{"formula": "FrBH4", "sg": "F-43m, no. 216", "xc": "hybrid DFT (HSE06)", "calculated minimum direct band gap [eV]": 6.88, "calculated energy gap including spin-orbit interaction [eV]": 6.62, "calculated lowest direct bandgap including spin-orbit interaction [eV]": 6.72}
{"formula": "scheelite ScVO4", "xc": "GW (G₀W₀@r2SCAN)", "calculated minimum direct band gap [eV]": 4.11, "quasiparticle residue at the top of the valence band": 0.73, "Z_CBM": 0.73, "expt.": "ScVO4 (I41/amd): optical gap = 3.49 eV (77 K, lowest band of the luminescence excitation spectrum)"}
{"formula": "Ag2Se2O7", "sg": "P21/c, no. 14", "xc": "hybrid DFT (HSE06)", "calculated minimum direct band gap [eV]": 2.26, "calculated energy gap including spin-orbit interaction [eV]": 1.95}
{"formula": "C20H32Cl2MnN4O12", "sg": "P-1, no. 2", "xc": "hybrid DFT (HSE06)", "calculated minimum direct band gap [eV]": 2.51}
{"formula": "K2Np3VO12", "sg": "C2/m, no. 12", "xc": "DFT (r2SCAN)", "calculated minimum direct band gap [eV]": 0.76, "calculated energy gap including spin-orbit interaction [eV]": 0.45}
{"formula": "zeta-Nb2O5", "xc": "GW (G₀W₀@r2SCAN)", "calculated minimum direct band gap [eV]": 4.31, "quasiparticle residue at the top of the valence band": 0.74, "Z_CBM": 0.78, "calculated energy gap including spin-orbit interaction [eV]": 4.16, "calculated lowest direct bandgap including spin-orbit interaction [eV]": 4.31, "expt.": "Nb2O5 (amorphous): band gap = 3.4 eV; Nb2O5 (orthorhombic T-phase, Pbam): band gap = 3.42 eV (powder, UV-vis spectroscopy)"}
{"formula": "LuGaF6", "sg": "Fm-3m, no. 225", "xc": "DFT (r2SCAN)", "calculated minimum direct band gap [eV]": 6.78}
{"formula": "RbHg3F7", "sg": "C2/m, no. 12", "xc": "hybrid DFT (HSE06)", "calculated minimum direct band gap [eV]": 3.16, "calculated energy gap including spin-orbit interaction [eV]": 2.82, "calculated lowest direct bandgap including spin-orbit interaction [eV]": 3.05}
{"formula": "AgTiO3", "sg": "P-1, no. 2", "xc": "hybrid DFT (HSE06)", "calculated minimum direct band gap [eV]": 1.30}
{"formula": "C7H11NO7", "sg": "P21, no. 4", "xc": "hybrid DFT (HSE06)", "calculated minimum direct band gap [eV]": 4.84, "calculated energy gap including spin-orbit interaction [eV]": 4.82}
{"formula": "KSrPmCl6", "sg": "P-31c, no. 163", "xc": "r2SCAN+rVV10", "remark": "4f levels left out", "calculated minimum direct band gap [eV]": 5.64}
{"formula": "MgGeBr4", "sg": "C2/m, no. 12", "xc": "hybrid DFT (HSE06)", "calculated minimum direct band gap [eV]": 3.56, "calculated energy gap including spin-orbit interaction [eV]": 3.29}
{"formula": "cubic TiP2O7", "sg": "Pa-3, no. 205", "xc": "GW (G₀W₀@r2SCAN)", "calculated minimum direct band gap [eV]": 5.51, "quasiparticle residue at the top of the valence band": 0.74, "Z_CBM": 0.72}
{"formula": "K2Cu2HgCl6", "sg": "C2/m, no. 12", "xc": "hybrid DFT (HSE06)", "calculated minimum direct band gap [eV]": 1.73, "calculated energy gap including spin-orbit interaction [eV]": 1.72, "calculated lowest direct bandgap including spin-orbit interaction [eV]": 1.72}
{"formula": "Cs2NaInI4", "sg": "P2/m, no. 10", "xc": "hybrid DFT (HSE06)", "calculated minimum direct band gap [eV]": 3.53, "calculated energy gap including spin-orbit interaction [eV]": 3.28, "calculated lowest direct bandgap including spin-orbit interaction [eV]": 3.44}
{"formula": "BaAg2SiSe3S", "sg": "P1, no. 1", "xc": "hybrid DFT (HSE06)", "calculated minimum direct band gap [eV]": 1.64, "calculated energy gap including spin-orbit interaction [eV]": 1.38}
{"formula": "K2HgSnSe4", "sg": "I-42m, no. 121", "xc": "hybrid DFT (HSE06)", "calculated minimum direct band gap [eV]": 2.47, "calculated energy gap including spin-orbit interaction [eV]": 2.34, "calculated lowest direct bandgap including spin-orbit interaction [eV]": 2.34, "expt.": "K2HgSnSe4 (tetragonal): band gap = 2.01 eV"}
{"formula": "MgCd2WO6", "sg": "P21/c, no. 14", "xc": "DFT (r2SCAN)", "calculated minimum direct band gap [eV]": 3.15, "calculated energy gap including spin-orbit interaction [eV]": 2.97}
{"formula": "CaLa2TiO6", "sg": "P21/c, no. 14", "xc": "hybrid DFT (HSE06)", "calculated minimum direct band gap [eV]": 5.03, "calculated energy gap including spin-orbit interaction [eV]": 4.98}
{"formula": "YNiPuO6", "sg": "P-31c, no. 163", "xc": "r2SCAN+U", "calculated minimum direct band gap [eV]": 1.63, "calculated energy gap including spin-orbit interaction [eV]": 1.19}
{"formula": "Ag2NiTi2S6", "sg": "P-31m, no. 162", "xc": "hybrid DFT (HSE06)", "calculated minimum direct band gap [eV]": 1.51}
{"formula": "CeClF3", "sg": "C2/m", "xc": "hybrid DFT (HSE06)", "calculated minimum direct band gap [eV]": 2.44, "calculated energy gap including spin-orbit interaction [eV]": 2.36}
{"formula": "NaBaHgAs", "sg": "F-43m, no. 216", "xc": "hybrid DFT (HSE06)", "calculated minimum direct band gap [eV]": 1.35, "calculated energy gap including spin-orbit interaction [eV]": 1.05, "calculated lowest direct bandgap including spin-orbit interaction [eV]": 1.21}
{"formula": "Mn2PaNbO8", "sg": "P1, no. 1", "xc": "r2SCAN+U", "calculated minimum direct band gap [eV]": 2.04, "calculated energy gap including spin-orbit interaction [eV]": 1.78}
{"formula": "In2ZrCl5F", "sg": "I4mm", "xc": "r2SCAN+rVV10", "calculated minimum direct band gap [eV]": 2.90}
{"formula": "Tb3DyN4", "sg": "Pm-3m, no. 221", "xc": "hybrid DFT (HSE06)", "remark": "4f levels left out", "calculated minimum direct band gap [eV]": 0.81}
{"formula": "RbInSnCl6", "sg": "P312, no. 149", "xc": "hybrid DFT (HSE06)", "calculated minimum direct band gap [eV]": 4.05, "calculated energy gap including spin-orbit interaction [eV]": 3.70, "calculated lowest direct bandgap including spin-orbit interaction [eV]": 4.04}
{"formula": "RbTlCu2Cl4", "sg": "I222, no. 23", "xc": "hybrid DFT (HSE06)", "calculated minimum direct band gap [eV]": 4.25, "calculated energy gap including spin-orbit interaction [eV]": 3.44, "calculated lowest direct bandgap including spin-orbit interaction [eV]": 3.47}
{"formula": "NaTb(SO4)2·H2O", "sg": "P3121, no. 152", "xc": "hybrid DFT (HSE06)", "remark": "4f levels left out", "calculated minimum direct band gap [eV]": 7.87}
{"formula": "BaAg2S2", "sg": "I4/mmm, no. 139", "xc": "DFT (r2SCAN)", "calculated minimum direct band gap [eV]": 1.49}
{"formula": "RbFeInCl6", "sg": "C2, no. 5", "xc": "hybrid DFT (HSE06)", "calculated minimum direct band gap [eV]": 3.55}
{"formula": "(H3O)Fe(H5O2)F5·2H2O", "sg": "Pc, no. 7", "xc": "hybrid DFT (HSE06)", "calculated minimum direct band gap [eV]": 5.21}